Simulation summary

Formula  Symmetry  Case  Theory  Remark  Result  lab value
Ti3C2Ge  P6_3/mmc  substitutional Sn on the Ge site (Sn_Ge), 16.7% Sn  PBE  -  density of states within about 0.4 eV of the Fermi level 0.306 states/eV per atom  -
TiNiCu  I4mm  neutral Ti-on-Cu antisite defect (Ti_Cu), 27-atom cell  PBE  -  density of states within about 0.4 eV of the Fermi level 0.764 states/eV per atom  -
HfMo2S6  -  freestanding sheet  AM05  -  density of states within about 0.4 eV of the Fermi level 0.461 states/eV per atom; highest zone-centre vibration of the computed cell 396.4 cm⁻¹  -
SrGaGe  P-6m2  -  PBEsol  -  density of states within about 0.4 eV of the Fermi level 0.396 states/eV per atom  -
costibite (CoSbS)  -  substitutional Nb on the Sb site (Nb_Sb), 1 in 8  r2SCAN+rVV10  -  density of states within about 0.4 eV of the Fermi level 0.115 states/eV per atom  -
rock-salt TaC  Fm-3m  -  PW91  doubtful  density of states within about 0.4 eV of the Fermi level 0.302 states/eV per atom  -
Na  P6_3/mmc  -  LDA  -  density of states within about 0.4 eV of the Fermi level 0.450 states/eV per atom; Drude plasma energy (mean over directions) 6.205 eV; Drude plasma energy (in the basal plane) 6.181 eV; Drude plasma energy (along c) 6.251 eV; resistivity times mean free path, ρλ (mean over directions) 13.91 10⁻¹⁶ Ω m²; resistivity times mean free path, ρλ (in the basal plane) 13.94 10⁻¹⁶ Ω m²  Na (Im-3m): plasma energy = 5.91 eV (from optical plasma edge, core polarisation neglected), plasma energy = 5.7 eV (Drude fit to optical data)
TaNbW2S8  Pmm2  -  rev-vdW-DF2  doubtful  density of states within about 0.4 eV of the Fermi level 0.415 states/eV per atom  -
Li  Im-3m  -  PBE  -  density of states within about 0.4 eV of the Fermi level 0.481 states/eV per atom; elastic constant C11 13.74 GPa; elastic constant C12 13.57 GPa; elastic constant C44 13.14 GPa  C11 = 13.5 GPa (bcc, 298 K), C12 = 11.44 GPa (bcc, single crystal, 298 K), C44 = 8.89 GPa (bcc, single crystal, 298 K)
Ir2PtCuAl4  Pm  -  PBE  -  density of states within about 0.4 eV of the Fermi level 0.455 states/eV per atom  -
AgAl6  R-3  -  r²SCAN  -  density of states within about 0.4 eV of the Fermi level 0.355 states/eV per atom  -
TiSn2NbS8  P3m1  -  LDA  -  density of states within about 0.4 eV of the Fermi level 0.236 states/eV per atom  -
Co7Al9  Pm-3m  Zn substituting for Al (next to 7 Al and 7 Co), 1 in 18  PBEsol  -  density of states within about 0.4 eV of the Fermi level 0.549 states/eV per atom; spin polarisation near the Fermi level 7.47 %; net spin moment of the cell 1.992 μB; largest spin moment on one atom 0.206 μB  -
RuIr  P4/mmm  -  PBE+SOC  doubtful  density of states within about 0.4 eV of the Fermi level 0.990 states/eV per atom  -
Co3PtSi4  R3  Ni substituting for Si (next to 6 Co, 1 Pt and 6 Si), 12.5% Ni  PBE  -  density of states within about 0.4 eV of the Fermi level 0.565 states/eV per atom; spin polarisation near the Fermi level -16.05 %; net spin moment of the cell 1.327 μB; largest spin moment on one atom 0.217 μB  -
NbVN2  Pmm2  neutral vanadium-on-Nb antisite defect, 32-atom cell  r²SCAN  -  density of states within about 0.4 eV of the Fermi level 0.152 states/eV per atom  -
V6Ni16Si7  Fm-3m  Sb substituting for Si (site 2 of 2), 1 in 7  PBE  -  density of states within about 0.4 eV of the Fermi level 0.927 states/eV per atom; spin polarisation near the Fermi level 18.00 %; net spin moment of the cell 8.778 μB; largest spin moment on one atom 1.062 μB  -
Mg17Tl6Al6  C2  neutral Mg vacancy (site 2 of 9), 29-atom cell  vdW-DF  doubtful  density of states within about 0.4 eV of the Fermi level 0.340 states/eV per atom  -
Ru2RhAl3  P-3m1  -  rVV10  doubtful  density of states within about 0.4 eV of the Fermi level 0.521 states/eV per atom  -
Hf5ZrN6  C2/m  -  PBEsol  -  density of states within about 0.4 eV of the Fermi level 0.290 states/eV per atom  -
HfZrMoN3  P3m1  -  optB88-vdW  -  density of states within about 0.4 eV of the Fermi level 0.415 states/eV per atom  -
Ta2NbN3  P-6  substitutional Zr on the Ta site (Zr_Ta) (3-fold site), 25% Zr  rev-vdW-DF2  -  density of states within about 0.4 eV of the Fermi level 0.139 states/eV per atom  -
delta-TiH2  Fm-3m  -  r²SCAN  doubtful: the average over energy may be far from the value at the Fermi level itself, and can even change the other way  density of states within about 0.4 eV of the Fermi level 0.445 states/eV per atom  -
TiBiRu2O6  R3  -  r²SCAN  doubtful  density of states within about 0.4 eV of the Fermi level 0.374 states/eV per atom; spin polarisation near the Fermi level -70.58 %  -